First-principles data

## Sc2Zn2Sn (Cmmm)
HSE06 hybrid DFT results
average volume per atom: 19.4 Å³/atom

## Mg-Zr-Ga compound MgZrGa2 (P4/mmm)
r2SCAN meta-GGA results
average volume per atom: 17.8 Å³/atom

## As2HfS2Zr (Imm2)
DFT (PBEsol) results
average volume per atom: 18.4 Å³/atom

## ordered PbS0.25Te0.75 (C2/m)
PET-OMat-S (machine-learned potential) results
average volume per atom: 33.2 Å³/atom

## magnesium scandium hafnium oxide MgSc2HfO6 (R3)
MN15 results
average volume per atom: 11.5 Å³/atom

## lutetium indium fluoride LuInF4 (C2/c)
DFT (PBEsol) results
average volume per atom: 17.9 Å³/atom

## BCu3S4 (I-42m)
r2SCAN meta-GGA results
average volume per atom: 15.7 Å³/atom

## CsH2N (P21/m)
AM05 results
average volume per atom: 19.0 Å³/atom

## CHf2Se (R3m)
HSE06 hybrid DFT results
average volume per atom: 15.8 Å³/atom

## La-Ru-Zn compound La2Ru2Zn (Immm)
HSE06 hybrid DFT results
average volume per atom: 21.3 Å³/atom

## zinc indium gallium oxide Zn4InGaO7 (P6_3/mmc), under biaxial strain of -2.4% in the (11-20) plane
SevenNet-0 (machine-learned potential) results
average volume per atom: 12.1 Å³/atom

## Be2Mg2OTe3 (P-4m2)
HSE06 hybrid DFT results
average volume per atom: 22.0 Å³/atom

## L12 NbRu3, uniaxial strain ∥ [001]: +2%
HISS results
average volume per atom: 14.2 Å³/atom

## Ta-Ag-Cu compound TaAg2Cu3 (P4mm), pressurized to 8 GPa
DFT-LDA results
average volume per atom: 13.2 Å³/atom

## LiSrP (P-6m2)
MS2 results
average volume per atom: 22.4 Å³/atom

## GeLi3Rh6Si2 (Immm)
HSE06 hybrid DFT results
average volume per atom: 11.9 Å³/atom

## Al2AsIn3Sb4 (R3m)
BEEF-vdW results
average volume per atom: 33.1 Å³/atom

## α-lithia, under biaxial strain of +1.6% in the (110) plane
rigid-ion Morse (force field) results
average volume per atom: 8.4 Å³/atom
experimental value: unstrained Li2O (Fm-3m): volume 8.23 Å³/atom (diffraction)

## Sn2Bi2S5 (Cm)
N12 results
average volume per atom: 26.8 Å³/atom

## Pt5S3Se5Te2 (P3m1), -1% biaxial strain in the (0001) plane
HSE06+D3(BJ) results
remark: doubtful: it relaxed to a cell whose proportions differ from the given one's by over 8%
average volume per atom: 19.2 Å³/atom

## Mg2CdHgTe4 (Pm)
DFT (PBEsol) results
average volume per atom: 33.4 Å³/atom

## potassium sodium antimonide KNa2Sb (Fm-3m)
PET-OMat-S (machine-learned potential) results
average volume per atom: 29.8 Å³/atom

## potassium rhodium sulfide KRhS2 (P-3m1)
PET-MAD-S 1.6 (machine-learned potential) results
average volume per atom: 20.2 Å³/atom

## Ca2IO6Tl (R3)
SevenNet-0 (machine-learned potential) results
average volume per atom: 15.9 Å³/atom